Simulation summary

chalcopyrite cadmium tin arsenide | optB88-vdW | volume 29.9 Å^3/atom
orthorhombic La2ScAl3S9 in Cmmm, under an applied pressure of 6 GPa | PBE | volume 19.0 Å^3/atom
Ga5InN6 in P3m1, -1% biaxial strain in the (0001) plane | r2SCAN | volume 11.9 Å^3/atom
hexagonal sodium disulfide (NaS) in P6_3/mmc | SevenNet-l3i5 (machine-learned potential) | volume 28.6 Å^3/atom; vs expt.: NaS (R-3m): volume 26.23 Å³/atom (diffraction)
rhombohedral Ge3SiO8 in R-3 | PET-MAD-S 1.6 (machine-learned potential) | volume 8.3 Å^3/atom
monoclinic titanium trisulfide (TiS3) in P2_1/m | optB88-vdW | volume 18.8 Å^3/atom; vs expt.: volume 18.12 Å³/atom (293 K, diffraction)
Bi2Te3-type diindium tritelluride in R-3m | PBE+D3(BJ) | volume 30.0 Å^3/atom; vs expt.: In2Te3 (F-43m): volume 35.18 Å³/atom (diffraction)
wurtzite BeO in P63mc, -0.5% biaxial strain in the (0001) plane | MACE-MPA-0 (machine-learned potential) | volume 7.0 Å^3/atom; vs expt.: unstrained BeO (P63mc): volume 6.90 Å³/atom (diffraction)
monoclinic YFeGe2O7 in C2/m | PBE+U | volume 12.8 Å^3/atom; vs expt.: YFeGe2O7 (P21/m): volume 12.26 Å³/atom (diffraction)
zincblende SiGe | PBE | volume 22.1 Å^3/atom
monoclinic Ga5AlN5P in Cm, +0.5% [010] uniaxial strain | PBE | volume 12.9 Å^3/atom
tetragonal Mg4SiGe in P4/mmm, +1.5% [100] uniaxial strain | r²SCAN+D3(BJ) | volume 21.1 Å^3/atom